Simulation summary

formula	space group	system	theory	remark	result	experiment
Zr-Rh compound ZrRh8	#139	-	GFN1-xTB (tight binding)	-	shear modulus (Hill average) 62.26 GPa; Young's modulus (Hill average) 165.5 GPa; elastic constant C11 266.0 GPa; elastic constant C12 104.3 GPa; elastic constant C13 120.5 GPa; elastic constant C33 228.6 GPa	-
Ca3Fe2O5F2	I4/mmm	-	HSE06	-	net magnetic moment 0.8 μB/atom	-
Hf-Ru compound Hf5Ru3	#123	-	r2SCAN	-	formation energy -0.6 eV/atom	-
Cs4CrGeBr12	#166	-1.5% uniaxial strain along [0001]	PBEsol+DMFT	-	largest lasting moment of a d shell in the paramagnet 2.429 μB; largest instantaneous moment of a d shell 2.787 μB	-
C3HFTe3	#14	at 4 GPa	LDA	-	density of states within about 0.4 eV of the Fermi level 0.158 states/eV per atom	-
C24H15F6O8BiS8	P-1	-	SevenNet-l3i5+D3(BJ) (machine-learned potential)	-	formation energy -0.5 eV/atom	-
Mg-Mn-Cu-Cd compound MgMnCu4Cd2	#123	-	AM05	-	net magnetic moment 0.0 μB/atom	-
Au-Cu-Sn compound Au2CuSn4	#166	on the lattice of Au2AgSn4	HSE03+SOC	-	calculated band gap 0.0 eV	-
LiInGeSe4	I-4	-	HSE06	-	volume 26 Å³/atom	-
YAuSnS3 (yttrium gold tin sulfide)	#63	-0.75% biaxial strain in the (001) plane	r2SCAN	-	hole mass (harmonic mean over directions) 0.342 m_e; energy relative to the unstrained cell 0.815 meV/atom; mean in-plane stress, positive in tension -0.669 GPa	-
Hf-Zr-Cu compound HfZr2Cu	#123	-	LDA	doubtful	mean Fermi velocity 3.118 10⁵ m/s	-
ordered Cd0.75Mg0.25S0.75Se0.25	#123	-	r2SCAN	-	volume 20 Å³/atom	-
Y-Fe-Sn compound YFe2Sn2	#139	-	r2SCAN	-	net magnetic moment 1.1 μB/atom	-
CaPbTe2 (calcium lead telluride)	#123	-	vdW-DF-cx	-	formation energy -1.1 eV/atom	-
Ca2Ag7AuP4 (calcium silver gold phosphide)	#6	-2.4% biaxial strain in the (001) plane	HSE06	-	density of states within about 0.4 eV of the Fermi level 0.115 states/eV per atom	-
Zr-Ni-Pd-Sn compound Zr4NiPd3Sn4	#42	-	rev-vdW-DF2	-	formation energy -0.4 eV/atom	-
Au-Ag-In compound Au3AgIn5	#119	-	PBEsol	-	reflectance at 589 nm 71.21 %; refractive index at 589 nm 2.128; extinction coefficient at 589 nm 4.448; extinction coefficient at 193 nm 1.573	-
Al3Ga4P6As	R3m	-	MACE-MPA-0 (machine-learned potential)	-	bulk modulus 86 GPa	-
ordered PbSe0.5S0.5	#123	+4.5% shear strain between [001] and [110]	HSE06	-	calculated band gap 0.5 eV	unstrained PbSe0.5S0.5 (alloy, Fm-3m): band gap 0.33 eV (300 K)
NaIn3	Pm-3m	-	PBEsol	-	bulk modulus 35 GPa	-
Ru-Ga compound Ru8Ga	#139	-	r2SCAN	-	formation energy 0.0 eV/atom	-
Ti6C3S2	#12	+1% biaxial strain in the (100) plane	LDA	-	calculated band gap 0.0 eV	-
Ti2MoSeTe5	Cm	-	HSE06	doubtful: it includes the strain energy of another functional's geometry	formation energy -0.6 eV/atom	-
ZrGeO4	#65	-	SCAN	-	formation energy -2.7 eV/atom	-
Zr2Ge (zirconium germanide)	#129	-	PBEsol+SOC	-	density of states within about 0.2 eV of the Fermi level 0.660 states/eV per atom	-
InB3N4	#8	-	r2SCAN	-	volume 10 Å³/atom	-
Sr-Pd-Tl compound SrPdTl	#189	-	HSE06	-	formation energy -0.6 eV/atom	-
C2H4N2O2	#14	at 6 GPa	LDA	-	hole mass (harmonic mean over directions) 2.433 m_e	-
K4Ta3NbO12	Im-3m	+2% biaxial strain in the (111) plane	r2SCAN	-	energy relative to the unstrained cell 11.25 meV/atom; mean in-plane stress, positive in tension 7.208 GPa	-
ThCu2Sb2 (thorium copper antimonide)	#164	+2.25% biaxial strain in the (0001) plane, other dimensions held	r2SCAN	-	density of states within about 0.2 eV of the Fermi level 0.070 states/eV per atom; energy relative to the unstrained cell 14.54 meV/atom; mean in-plane stress, positive in tension 4.333 GPa	-
ZrCr3Al2C2 (zirconium chromium aluminum carbide)	#156	-	HSE06	-	calculated band gap 0.0 eV	-
MoWN4	P-6m2	+3% biaxial strain in the (11-20) plane	PBE0	doubtful: the step to a band edge, which was taken from another method's bands, may not hold here	calculated smallest direct gap 2.079 eV	-